First-principles data

Crystal; Space group; System; Functional; Remark; Result; experimental value
YAlO3; P3m1; -3% biaxial strain in the (0001) plane; MACE-MPA-0 (machine-learned potential); -; mean atomic volume 12.5 Å3/atom; unstrained YAlO3 (P63/mmc): volume = 12.34 Å³/atom (diffraction)
Hf₂RuZn; Fm3̄m; -; DFT (r2SCAN); without LO-TO splitting; highest phonon wavenumber at q = 0 (without LO–TO splitting) 178 cm⁻¹; -
SSe₂Zn₃; Cmc2₁; -; DFT (LDA); -; mean atomic volume 21.1 Å3/atom; -
PdRu₃Si₃Zr₂; Amm2; -; MACE-MPA-0 (machine-learned potential); -; formation energy from the elements -0.79 eV per atom; -